First-principles data

Task: estimate the RPBE result for InLa₃ (space group Fm3̄m).
Answer: formation energy -0.14 eV/atom

Q: What does LDA give for Sn3GeSi2N8 (space group Imm2)?
A: The calculated widest band gap in the vicinity of the Fermi level is 0.867 eV and the calculated gap between the highest occupied and lowest unoccupied levels is 0.867 eV.

Task: estimate the PBEsol result for substitutional Cs (CsSr) in body-centered cubic Sr (doped with 3.12% cesium) (remark: doubtful: the average over energy may be far from the value at the Fermi level itself, and can even change the other way).
Answer: D(E) averaged from about 0.4 eV below to about 0.4 eV above EF 1.293 states/eV per atom

In experiments on C (P63/mmc), the work function is 4.8 eV (film, 7 layers, Kelvin probe force microscopy in ultra-high vacuum).
Task: estimate the vdW-DF-cx result for a two-dimensional crystal of C (space group R3̄m) (5L).
Answer: work function Φ 4.48 eV

Q: What does PBEsol give for PtNi2CuAl6 (space group P3m1)?
A: The formation energy is -0.62 eV/atom.

Task: estimate the BLYP+D3(BJ) result for a (110) thin film of InP (~12 Å thick, outermost P replaced by Sb).
Answer: E_vac − E_VBM 3.79 eV

Task: estimate the r2SCAN result for the neutral Hf vacancy (VHf) (next to 5 C and 1 N) in Hf₂TiC₂N (space group I4mm) (supercell of 30 atoms).
Answer: D(E) averaged from about 0.4 eV below to about 0.4 eV above EF 0.237 states/eV per atom

Q: What does PBEsol give for a C dopant on a P site (CP) (next to 4 Ga) in AlGa₅P₆ (space group C222) (1 in every 12 substituted)?
A: The substitution energy is 2.80 eV.

Q: What does r2SCAN give for the (110) surface of CoFe₃B₂ (space group Fmm2) (film 8.8 angstroms in thickness) (remark: doubtful: it includes the strain energy of another functional's geometry)?
A: The surface energy σ is 2.61 J m⁻².

Task: estimate the r2SCAN+rVV10 result for VTiP₂Te₆ (space group C2).
Answer: calculated bandgap energy 0.00 eV

Q: What does PBE give for In substituting for Si (next to 2 Hf, 6 Si and 4 Ti) in HfTi3Si8 (space group Amm2) (12.5% In)?
A: The lattice parameter a is 7.408 Å, the lattice parameter b is 3.617 Å, the unit-cell edge length c is 14.08 Å, the mean distance between the dopant and its 12 nearest neighbours is 2.912 Å and the ΔV_atom/V_atom is 5.654 %.

Task: estimate the PET-MAD-S 1.6 (machine-learned potential) result for the (10-10) surface of wurtzite AlAs (space group P63mc) (3.5 Å film).
Answer: surface energy σ 0.59 J m⁻²

Task: estimate the PBE result for the (100) surface of ZrHfSi₄ (space group Pmma) (film 7.3 angstroms in thickness).
Answer: surface energy σ 1.50 J m⁻²

Q: What does optB88-vdW give for Zr₅HfC₂N₄ (space group Pm)?
A: The D(E) averaged from about 0.4 eV below to about 0.4 eV above EF is 0.284 states/eV per atom.

In the lab, bulk TiN (rock-salt (B1), Fm-3m) shows a band gap of 0 eV (a metal, no gap).
Task: estimate the LDA (VWN) result for the (001) surface of rock-salt TiN (space group Fm-3m) (8.5 Å film).
Answer: calculated bandgap energy 0.00 eV

Q: What does PET-OMAD-S (machine-learned potential) give for a Sb dopant on a Sn site (SbSn) (next to 4 Si) in SnGeSi₃ (space group Cm) (1 in every 6 substituted)?
A: The substitution energy is 0.43 eV.

Q: What does r2SCAN give for the (100) surface of InAl2Sb3 (space group Imm2) (4.4 Å film)?
A: The mean NN distance is 2.653 Å, the film thickness measured between the outermost atomic centers is 2.814 Å and the shortest interatomic distance is 2.618 Å.

Task: estimate the LDA result for the (110) surface of ZnMg₃S₄ (space group P4/mmm) (film 10.2 angstroms in thickness).
Answer: calculated minimum direct band gap 1.749 eV

Task: estimate the rev-vdW-DF2 result for Zn₃MgSe₄ (space group P4̄3m).
Answer: atomic volume 24.4 Å^3/atom

Q: What does SevenNet-0+D3(BJ) (machine-learned potential) give for a two-dimensional crystal of MoSTe (space group P3̄m1) (1 monolayer)?
A: The cleavage energy is 0.62 J m⁻².

Task: estimate the r2SCAN result for HfTi3Si4 (space group Pm).
Answer: D(E) averaged from about 0.4 eV below to about 0.4 eV above EF 0.340 states/eV per atom

Task: estimate the AM05 result for an O dopant on a N site (ON) (next to 3 In and 1 Sc) in Sc₂GaInN₄ (space group P3m1) (1 in every 16 substituted).
Answer: calculated widest band gap in the vicinity of the Fermi level 1.299 eV and calculated gap between the highest occupied and lowest unoccupied levels 0.000 eV

Q: What does PBE give for a Cu dopant on a Ni site (CuNi) in NiCoC₂O₆ (space group R3̄) (1 in every 4 substituted)?
A: The lattice parameter a is 4.666 Å, the unit-cell edge length c is 14.99 Å, the mean distance between the dopant and its 6 nearest neighbours is 2.159 Å and the ΔV_atom/V_atom is 0.476 %.

Task: estimate the r2SCAN result for the (110) surface of L10 PdNi (film 7.5 angstroms in thickness).
Answer: net magnetization 0.62 μ_B/atom

Task: estimate the r2SCAN result for a neutral native S interstitial (Sᵢ) in PtSnSSe₃ (space group P3m1) (supercell of 24 atoms).
Answer: D(E) averaged from about 0.4 eV below to about 0.4 eV above EF 0.118 states/eV per atom

Measurements on TiO2 (phase not stated) find an electron affinity of 4.1 eV (from conduction band minimum versus vacuum).
Task: estimate the HSE06 result for the (100) surface of TiO₂(B) (film 11.6 angstroms in thickness) (remark: doubtful: the cell's symmetry or starting geometry may have kept it from a lower structure).
Answer: conduction band minimum below the vacuum level 3.86 eV

Task: estimate the PBEsol result for the (112̄0) surface of CuPt-ordered GaInSb₂ (space group R3m) (film 4.5 angstroms in thickness).
Answer: E_vac − E_VBM 4.85 eV

Q: What does r2SCAN give for neutral Si on the Ti site (SiTi) in TiLuSi (space group P4/nmm) (supercell of 24 atoms)?
A: The average outward breathing displacement of the defect's nearest neighbours is -0.044 Å and the maximum host-atom displacement is 0.174 Å.

Task: estimate the PBEsol result for a Pb dopant on an Al site (PbAl) (next to 1 As and 3 Sb) in BiAl₃AsSb (space group P3m1) (1 in every 12 substituted) (remark: doubtful: the moment doesn't fit the electron count, so bands are partly filled on this k-mesh).
Answer: total spin moment per cell 0.554 μ_B and largest local magnetic moment (spin contribution) 0.060 μ_B

Q: What does r2SCAN give for the (110) surface of fluorite-type TiH₂ (film 14.1 angstroms in thickness)?
A: The work function Φ is 3.10 eV.

Q: What does MACE-MPA-0 (machine-learned potential) give for Hf₂SrBaO₆ (space group I4̄2m)?
A: The min. optical phonon freq. at Γ (imag. as negative) is -40.85 cm^-1.

Q: What does PBE give for the (112̄0) surface of SnPbSTe (space group R3m) (film 6.6 angstroms in thickness)?
A: The calculated bandgap energy is 0.46 eV.